DFT results

[SevenNet-l3i5 (machine-learned potential)] Li3Hg2In3Te8 (No. 81): V/N = 34.8 Å^3/atom
[EAM (force field)] Cu2Co2PtNi (P4/mmm), -0.5% biaxial strain in the (001) plane: V/N = 11.8 Å^3/atom
[GGA-PBEsol] SrGe2 (No. 166): V/N = 25.9 Å^3/atom; vs measured: SrGe2 (P-3m1): volume 25.11 Å³/atom (diffraction)
[r²SCAN] RbReCl6 (No. 148): V/N = 27.1 Å^3/atom
[DFT-LDA] MgLa2Y (No. 99), biaxial ε∥ = -1.6%, (001) plane: V/N = 29.1 Å^3/atom
[r²SCAN] Zn2GeSiN4 (No. 121): V/N = 10.7 Å^3/atom
[r2SCAN-L] Ca2TeH2 (No. 139): V/N = 18.7 Å^3/atom
[optB86b-vdW] F (No. 12), external pressure of 3 GPa: V/N = 11.6 Å^3/atom